Q: What does Buckingham (force field) give for anatase titanium dioxide (+2% strain applied along the [110] axis)?
A: The volume is 11.4 Å³ per atom.
When unstrained TiO2 (I41/amd) is measured, the volume is 11.17 Å³/atom (diffraction).

Q: What does PET-MAD-S 1.6 (machine-learned potential) give for cubic double perovskite Sr2ZnMoO6 (-1% isotropic strain within the (110) plane)?
A: The volume is 12.3 Å³ per atom.
Experimentally, unstrained Sr2ZnMoO6 (I4/m) has a volume of 12.46 Å³/atom (diffraction).

Task: estimate the DFT-PBE result for Hg2ZnTe3 (C2) (-1% isotropic strain within the (001) plane).
Answer: volume 31.4 Å³ per atom

Q: What does DFT-PBEsol give for In3Al3Sb3PAs2 (Cm) (at a pressure of 1 GPa)?
A: The volume is 27.4 Å³ per atom.